With PBE+D3(BJ), we obtain for Mg3Ga2O5Cl2 (space group I4/mmm) an atomic volume of 13 A^3/atom.
When Ba2PbO4 (I4/mmm) at ambient pressure is measured, the volume is 17.53 Å³/atom (diffraction). Calculations on K2NiF4-type Ba2PbO4 (5 GPa) with DFT-PBE yield an atomic volume of 18 A^3/atom.
With SevenNet-0 (machine-learned potential), we obtain for Fe3Co7 (space group Amm2) (-2% biaxial strain in the (001) plane) an atomic volume of 11 A^3/atom.
Measurements on Li (P63/mmc) find a volume of 21.34 Å³/atom (78 K, diffraction). With RPBE+D3, we obtain for hcp Li an atomic volume of 20 A^3/atom.
Experimentally, CaTiO3 (I4/mcm) has a volume of 11.76 Å³/atom (298 K, diffraction). Calculations on tetragonal CaTiO3 (space group I4/mcm) with DFT-PBEsol yield an atomic volume of 11 A^3/atom.
Calculations on Sc3C2I (space group #164) with DFT-r2SCAN yield an atomic volume of 17 A^3/atom.
Measurements on Si3N4 (P63/m) at ambient pressure find a volume of 10.39 Å³/atom (200 K, diffraction). With PBE+D3(BJ), we obtain for β-Si3N4 (9 GPa) an atomic volume of 10 A^3/atom.
With SevenNet-l3i5 (machine-learned potential), we obtain for L10 PtNi (space group #123) an atomic volume of 13 A^3/atom.
With DFT-PBE, we obtain for Sn3GeO8 (space group P2/m) an atomic volume of 12 A^3/atom.
With DFT-r2SCAN, we obtain for Al3AsSb2 (space group #44) an atomic volume of 27 A^3/atom.
Experimentally, Ti2N (I41/amd) has a volume of 12.58 Å³/atom (diffraction). Calculations on delta′-Ti2N (space group I41/amd) with GFN1-xTB (tight binding) yield an atomic volume of 12 A^3/atom.
When MoIr (Pmma) is measured, the volume is 14.64 Å³/atom (diffraction). With DFT-PBEsol, we obtain for B19 MoIr (space group Pmma) an atomic volume of 15 A^3/atom.
With revPBE, we obtain for GeSnO4 (space group #65) an atomic volume of 12 A^3/atom.
Calculations on Mn2TiMoO7 (space group #8) with MACE-MPA-0 (machine-learned potential) yield an atomic volume of 14 A^3/atom.
Calculations on Eu2CdZn (space group #123) (3 GPa) with PET-OMat-S (machine-learned potential) yield an atomic volume of 26 A^3/atom.
With PBE+D3(BJ), we obtain for W2S3Te (space group P3m1) an atomic volume of 19 A^3/atom.
Experiment gives unstrained ZnS (F-43m) a volume of 19.84 Å³/atom (diffraction). With SevenNet-l3i5 (machine-learned potential), we obtain for zinc-blende ZnS (-1.6% strain applied along the [110] axis) an atomic volume of 20 A^3/atom.
With DFT-PBEsol, we obtain for LiAlPI (space group P63mc) (-2% biaxial strain in the (0001) plane) an atomic volume of 25 A^3/atom.
Experimentally, NbN (P-6m2) has a volume of 10.44 Å³/atom (diffraction). With PET-MAD-S 1.6 (machine-learned potential), we obtain for WC-type NbN (space group #187) an atomic volume of 11 A^3/atom.
With SevenNet-l3i5 (machine-learned potential), we obtain for Ge2SiN4 (space group #11) (+2% strain applied along the [100] axis) an atomic volume of 12 A^3/atom.
Calculations on TaMo3S8 (space group Imm2) (-0.75% biaxial strain in the (010) plane) with GFN1-xTB (tight binding) (remark: doubtful: it relaxed to a cell whose proportions differ from the given one's by over 8%) yield an atomic volume of 17 A^3/atom.
Calculations on MoW2O9 (space group #65) with DFT-r2SCAN yield an atomic volume of 15 A^3/atom.
With DFT-PBE, we obtain for wurtzite BeTe (space group #186) ((0001) plane strained biaxially by +1.5%) an atomic volume of 23 A^3/atom.
In experiments on unstrained SiS2 (I-42d), the volume is 21.34 Å³/atom (diffraction). Calculations on tetragonal SiS2 (space group I-42d) (+0.8% biaxial strain in the (001) plane) with PET-OMAD-S (machine-learned potential) yield an atomic volume of 22 A^3/atom.